First-principles data

We ran DFT-PBEsol on Ga6N4PAs (space group P3m1) and found that its bulk modulus is 124 GPa.
We ran PET-MAD-S 1.6 (machine-learned potential) on Mg3Hg2S5 (space group I-4m2) (at the lattice parameters of Mg3Hg2Se5) and found that its bulk modulus is 30 GPa.
We ran DFT-r2SCAN on La2Rh4PtBi3 (space group P-4m2) and found that its bulk modulus is 111 GPa.
We ran PET-MAD-S 1.6 (machine-learned potential) on AgAl6Sn (space group P4/mmm) and found that its bulk modulus is 82 GPa.
We ran PET-OMAD-S (machine-learned potential) on GaB5N3As3 (space group Cm) and found that its bulk modulus is 95 GPa.
We ran DFT-r2SCAN on Mg2Al (space group P2_1/m) and found that its bulk modulus is 49 GPa.
When H4GeNCl3 (space group R3) (on the lattice of H4SnNCl3) is calculated with rev-vdW-DF2, the bulk modulus is 6 GPa.
We ran DFT-r2SCAN on NiAlSn (space group F-43m) (on the lattice of NiAlGe) and found that its bulk modulus is 233 GPa.
We ran DFT-PBEsol on scheelite-type barium molybdate(VI) (space group I4_1/a) and found that its bulk modulus is 63 GPa. Measurements on BaMoO4 (I41/a) find a bulk modulus of 56 GPa (scheelite, high-pressure synchrotron powder X-ray diffraction).
When Pd6Pt (space group C2/m) is calculated with GFN1-xTB (tight binding), the bulk modulus is 152 GPa.
When Pt2GeSn (space group Fdd2) is calculated with DFT-r2SCAN, the bulk modulus is 151 GPa.
When Ta2W3Pb (space group Cmmm) is calculated with PET-OMAD-S (machine-learned potential), the bulk modulus is 214 GPa.
When Nb4Ga2GeC (space group P-3m1) is calculated with SevenNet-l3i5 (machine-learned potential) (remark: doubtful: it relaxed to a cell whose proportions differ from the given one's by over 8%), the bulk modulus is 159 GPa.
When RhPt3 (space group Pmmn) is calculated with DFT-PBEsol, the bulk modulus is 285 GPa.
When ScC2 (space group C2/c) is calculated with DFT-r2SCAN, the bulk modulus is 108 GPa.
When CrIrZn4 (space group C2/m) is calculated with DFT-PBEsol (remark: not the ground state), the bulk modulus is 153 GPa.
When CuAlTe2 (space group Pmn21) is calculated with SevenNet-0 (machine-learned potential), the bulk modulus is 48 GPa.
We ran DFT-HSE06 on AgCu2Sn4 (space group C2/m) and found that its bulk modulus is 69 GPa.
We ran DFT-HSE06 on InAl4NSb4 (space group I-4) (at a pressure of 1 GPa) and found that its bulk modulus is 75 GPa.
We ran PET-OMat-S (machine-learned potential) on ZrHfGa4 (space group P6/mmm) and found that its bulk modulus is 105 GPa.
We ran PET-OMat-S (machine-learned potential) on Ni5In2Sn (space group I4/mmm) and found that its bulk modulus is 137 GPa.
We ran PET-OMAD-S (machine-learned potential) on InAlTe2 (space group I4/mcm) and found that its bulk modulus is 26 GPa.
When CsKInBi (space group R3m) is calculated with DFT-PBEsol, the bulk modulus is 10 GPa.
When Au2AgSb (space group P4/mmm) is calculated with DFT-PBEsol, the bulk modulus is 121 GPa.
We ran PET-OMat-S (machine-learned potential) on Pd2Cd (space group P6_3/mmc) and found that its bulk modulus is 124 GPa.
When Zr2CoPtCu2In2 (space group P-4m2) is calculated with MACE-MPA-0 (machine-learned potential), the bulk modulus is 131 GPa.
When TiMnCoSn (space group F-43m) is calculated with DFT-HSE06, the bulk modulus is 201 GPa.
When Rb2Pb3Te5 (space group C2/m) (at the lattice parameters of Rb2Ge3Te5) is calculated with DFT-r2SCAN, the bulk modulus is 28 GPa.
When HfV2C2 (space group C2) is calculated with PET-OMAD-S (machine-learned potential), the bulk modulus is 192 GPa.
We ran PET-OMAD-S (machine-learned potential) on BaIn2 (space group P6/mmm) and found that its bulk modulus is 28 GPa.
We ran PET-MAD-S 1.6 (machine-learned potential) on Al5Ga3Sb4As4 (space group Cm) and found that its bulk modulus is 58 GPa.
When HfTiS2Se2 (space group P2/m) (at the lattice parameters of HfZrS2Se2) is calculated with rev-vdW-DF2, the bulk modulus is 24 GPa.